Simulation summary

## Ca3MgSe4 in Cmmm
r2SCAN results
calculated energy gap: 2.67 eV

## Mg2HgS3 in Cmc21
TASK results
calculated energy gap: 3.33 eV

## yttrium sesquitelluride in Fddd
HSE06 results
calculated energy gap: 1.22 eV

## Sr3Ge2P4 in P21/c, start: r²SCAN
GW (G0W0 from r2SCAN) results
calculated energy gap: 1.76 eV

## α-nitrate of potash
r2SCAN results
calculated energy gap: 3.51 eV

## La3TlC in Pm-3m
r2SCAN results
calculated energy gap: 0.00 eV

## SmZnPO in R-3m
HSE06 results
remark: 4f levels left out
calculated energy gap: 2.02 eV

## CaGe(BO3)2 in R-3
r2SCAN results
calculated energy gap: 5.50 eV

## K2S3 in Cmc21
r2SCAN results
calculated energy gap: 1.59 eV

## Rb2Li2GeO4 in P-1
r2SCAN+rVV10 results
calculated energy gap: 4.30 eV

## Sr2Sn in Pnma
r2SCAN+rVV10 results
calculated energy gap: 0.44 eV

## CdIn2SnAs4 in I-42m
HSE06 results
calculated energy gap: 0.34 eV

## TmAgW2O8 in I-4
r2SCAN results
remark: 4f levels left out
calculated energy gap: 2.78 eV

## CsPd2Sb in P63/mmc
r2SCAN+rVV10 results
calculated energy gap: 0.00 eV

## TiS in P-6m2
r2SCAN+rVV10 results
calculated energy gap: 0.00 eV

## Hf3CAs in Cmcm
r2SCAN results
calculated energy gap: 0.00 eV

## As2Te in P-3m1
r2SCAN+D4 results
calculated energy gap: 0.00 eV

## Hf3PbO in Cmcm
r2SCAN results
calculated energy gap: 0.00 eV

## Ca2Ge3O8 in C2/m
r2SCANh results
calculated energy gap: 4.89 eV

## PtS in P42/m
r2SCAN results
calculated energy gap: 0.46 eV
measured: PtS (P42/mmc): optical gap 0.8 eV (300 K, direct)

## scheelite rubidium perrhenate
HSE06 results
calculated energy gap: 6.00 eV

## In3AlP4 in I-42m
r2SCAN results
calculated energy gap: 1.66 eV
measured: In3AlP4 (alloy, P63mc): band gap 2.05 eV (nanostructure, 300 K, cathodoluminescence)

## wurtzite CdSe in P63mc
G0W0 with spin-orbit coupling results
calculated energy gap: 1.71 eV
measured: band gap 1.7 eV (bulk)

## olivine-type Ca2SiSe4
HSE06 results
calculated energy gap: 3.46 eV

## LuAl3C3 in Pbca
r2SCAN results
calculated energy gap: 0.32 eV

## BaAu2O4 in I41/a
HSE06 results
calculated energy gap: 3.17 eV

## hafnium orthosilicate in I41/amd
HSE06 results
calculated energy gap: 7.27 eV
measured: HfSiO4 (amorphous): band gap 6.0 eV

## Ba3CaSi2 in P21/m
optB86b-vdW results
calculated energy gap: 0.00 eV

## NaCu3Se2 in C2/m
HSE06 results
calculated energy gap: 0.77 eV

## Cd4ZnSe5 in I-4
HSE06 results
calculated energy gap: 1.66 eV

## MgMoF6 in R-3
r2SCAN results
calculated energy gap: 0.60 eV

## Gd6FeBi2 in P-62m
r2SCAN results
calculated energy gap: 0.00 eV